{"formula": "Ga2PSCl", "sg": "P3m1", "xc": "r²SCAN+D4", "V/N [Å^3/atom]": 22.2}
{"formula": "H5O2F", "sg": "C2", "xc": "r²SCAN+rVV10", "magnetization M [μB per atom]": 0.00}
{"formula": "CaLa3ON3", "sg": "I-43m", "xc": "G0W0@r²SCAN", "smallest direct quasiparticle gap from G0W0 on top of r2SCAN [eV]": 1.32, "G₀W₀/r²SCAN gap difference E_g(direct) − E_g(fundamental) [eV]": 0.00}
{"formula": "Sr(PF6)Cl", "sg": "P4/nmm", "case": "gap: G0W0, wavelength: 157, thickness: 500", "xc": "an independent-particle absorption spectrum (r²SCAN, shifted to G0W0's gap)", "calculated optical absorption edge minus bandgap [eV]": 0.04, "real part of the complex refractive index at 157 nm": 1.55, "birefringence at a wavelength of 157 nm": 0.031}
{"formula": "NH4NO2", "sg": "Imm2", "xc": "HSE06+D3", "calculated direct band gap [eV]": 4.57, "crystal density [g/cc]": 1.24, "energy above the convex hull of competing phases [meV atom⁻¹]": 406, "lab value": "NH4NO2 (solid): density = 1.69 g/cm³ (288 to 298 K)"}
{"formula": "LaY", "sg": "R-3m", "xc": "PBEsol", "V/N [Å^3/atom]": 32.6}
{"formula": "Li5BCH2", "sg": "P-3m1", "xc": "r2SCAN", "ΔH_f [eV per atom]": -0.33}
{"formula": "Pd4CdAl3", "sg": "Im-3m", "xc": "PBEsol", "crystal density [g/cc]": 8.70, "electronic density of states at the Fermi level N(E_F) [per eV per atom]": 0.38}
{"formula": "ThZrSe6", "sg": "Pm", "xc": "HSE06+D3", "calculated direct band gap [eV]": 1.47, "crystal density [g/cc]": 6.62, "energy above the convex hull of competing phases [meV atom⁻¹]": 76}
{"formula": "SrLa4Ti4O15", "sg": "P3c1", "xc": "r2SCAN", "elastic shear modulus [GPa]": 79, "Young's modulus [GPa]": 204}
{"formula": "ZnAl2S4", "sg": "I-4", "xc": "r2SCAN", "V/N [Å^3/atom]": 20.9, "lab value": "ZnAl2S4 (Fd-3m): volume = 17.88 Å³/atom (diffraction)"}
{"formula": "Li2BeB", "sg": "P21/m", "xc": "PBE", "crystal density [g/cc]": 1.09, "energy above the convex hull of competing phases [meV atom⁻¹]": 8, "atomization energy per atom [eV per atom]": 3.39, "electronic density of states at the Fermi level N(E_F) [per eV per atom]": 0.21}
{"formula": "InGa3Se2S2", "sg": "P3m1", "xc": "rev-vdW-DF2", "ΔH_f [eV per atom]": -0.57}
{"formula": "LaZnGeO", "sg": "P4/nmm", "xc": "PBEsol with the coupling to phonons", "electronic heat capacity coefficient γ_el [mJ/(mol K²)]": 4.82}
{"formula": "sodium tin tribromide", "sg": "Cm", "xc": "HSE06", "calculated direct band gap [eV]": 3.20}
{"formula": "Ba2ZrGe2O8", "sg": "P4bm", "xc": "r2SCAN", "ΔH_f [eV per atom]": -2.73}